Crystal; Space group; Functional; Volume [Å3/atom]; experiment
Ba4Mn2Fe2O9; P2; r2SCAN meta-GGA; 15; -
CaSmNiFeO6; Pc; r2SCAN+U; 11; -
SrYb3F8; Pm-3m; HSE06 hybrid DFT; 15; -
CsCaCrF6; F-43m; r2SCAN meta-GGA; 17; -
LuThPd2; Amm2; r2SCAN meta-GGA; 23; -
Tl2Ca3(CN2)4; C2/m; r2SCAN+rVV10; 16; -
Ti3TaP4; P3m1; r2SCAN meta-GGA; 16; -
TlNO2; Cmc21; GGA-PBEsol; 18; -
ThHfTe4; P2/m; r2SCAN+rVV10; 35; -
Nb5W2Re2Sn; R-3m; r2SCAN meta-GGA; 17; -
Ti2V4H13; Amm2; r2SCAN meta-GGA; 6; -
LiCrH2; P4/nmm; r2SCAN meta-GGA; 8; -
MgAl2Te4; I-4; r2SCAN+rVV10; 32; -
BeNiI; P4/nmm; r2SCAN+rVV10; 21; -
CuPdO2; I41/amd; r2SCAN meta-GGA; 12; -
Sr2Co2O5; Amm2; HSE06 hybrid DFT; 13; Sr2Co2O5 (Ima2): volume 13.36 Å³/atom (diffraction)